YRu2NiGa4 (No. 166)
functional: SevenNet-l3i5 (machine-learned potential)
volume per atom: 16 Å^3/atom

Hf2InN (No. 166), +1% [11-20] uniaxial strain
functional: r2SCAN meta-GGA
volume per atom: 17 Å^3/atom

C10H4N2S2 (No. 2)
functional: PET-OMAD-S+D3(BJ) (machine-learned potential)
volume per atom: 12 Å^3/atom
expt.: volume = 12.78 Å³/atom (173 K, diffraction)

Pb2Hg2SSe3 (No. 156)
functional: r2SCAN meta-GGA
volume per atom: 33 Å^3/atom

Ta2W3Mo2 (No. 166), (0001)-plane biaxial strain: +2%
functional: DFT (PBEsol)
volume per atom: 16 Å^3/atom

Nb3VSe10 (No. 6), (001)-plane biaxial strain: -1%
functional: BEEF-vdW
volume per atom: 28 Å^3/atom

PdAg2CuIn2 (No. 156)
functional: DFT (PBEsol)
volume per atom: 17 Å^3/atom

In6N4PAs (P3m1), at 2 GPa
functional: OFR2
volume per atom: 18 Å^3/atom

Na2CdSnCl6 (No. 146)
functional: r2SCAN meta-GGA
volume per atom: 26 Å^3/atom

MgScZr (No. 107)
functional: HSE06 hybrid DFT
volume per atom: 24 Å^3/atom

Ca3SiO (Imma), -1.5% biaxial strain in the (010) plane
functional: r2SCAN meta-GGA
volume per atom: 20 Å^3/atom
expt.: unstrained Ca3SiO (Pnma): volume = 20.98 Å³/atom (diffraction)

InAl11O17 (P63/mmc), +2% biaxial strain in the (10-10) plane
functional: PET-OMat-S (machine-learned potential)
volume per atom: 11 Å^3/atom

Gd4MnFe3Si4 (I-42m)
functional: PET-OMat-S (machine-learned potential)
volume per atom: 18 Å^3/atom

Hf3Mo2Se9Te (No. 156), under 1 GPa pressure
functional: BEEF-vdW
volume per atom: 24 Å^3/atom

NaLiRaSnSe4 (No. 82), (001)-plane biaxial strain: -1.6%
functional: PET-MAD-S 1.6 (machine-learned potential)
volume per atom: 30 Å^3/atom

SrCu2Se2 (No. 15)
functional: PET-OMat-S (machine-learned potential)
volume per atom: 23 Å^3/atom

YbNiIn2 (No. 63)
functional: MACE-MPA-0 (machine-learned potential)
volume per atom: 22 Å^3/atom
expt.: volume = 21.08 Å³/atom (diffraction)

Ni3Ag2Al (C2/m)
functional: DFT (PBEsol)
volume per atom: 13 Å^3/atom

La2NiZrO6 (R-3)
functional: CHGNet 0.3.0 (machine-learned potential)
remark: not the ground state
volume per atom: 13 Å^3/atom

sodium iron trifluoride (No. 63), +2% [010] uniaxial strain
functional: SevenNet-0 (machine-learned potential)
remark: doubtful: it relaxed to a cell whose proportions differ from the given one's by over 8%
volume per atom: 13 Å^3/atom
expt.: unstrained NaFeF3 (Cmcm): volume = 11.95 Å³/atom (300 K, diffraction)

K2NiH4 (No. 139)
functional: r2SCAN meta-GGA
volume per atom: 17 Å^3/atom

LuNiGa5 (P4/mmm)
functional: r2SCAN meta-GGA
volume per atom: 17 Å^3/atom

Sc4FeSeS2 (No. 10)
functional: DFT-LDA
volume per atom: 17 Å^3/atom

ScRu2 (No. 227)
functional: DFT (PBEsol)
volume per atom: 16 Å^3/atom

Sn7S6Se (No. 148), (11-20)-plane biaxial strain: +1.5%
functional: PET-MAD-S 1.6 (machine-learned potential)
volume per atom: 26 Å^3/atom

Sc2InS (No. 166), +3% [1-100] uniaxial strain
functional: DFT-LDA
volume per atom: 20 Å^3/atom

HgGeTe (No. 31)
functional: PET-OMAD-S (machine-learned potential)
volume per atom: 28 Å^3/atom

NbP6O12 (No. 148)
functional: r2SCAN meta-GGA
volume per atom: 15 Å^3/atom

TiP2O6F2 (No. 147), under 1 GPa pressure
functional: r²SCAN+D3(BJ)
volume per atom: 12 Å^3/atom

La3Pd4Cd4 (No. 71)
functional: SevenNet-0 (machine-learned potential)
volume per atom: 24 Å^3/atom

SC16 gallium(III) arsenide
functional: r2SCAN meta-GGA
volume per atom: 21 Å^3/atom
expt.: GaAs (F-43m): volume = 22.59 Å³/atom (diffraction)

TiGaBr6 (No. 148)
functional: OFR2
volume per atom: 26 Å^3/atom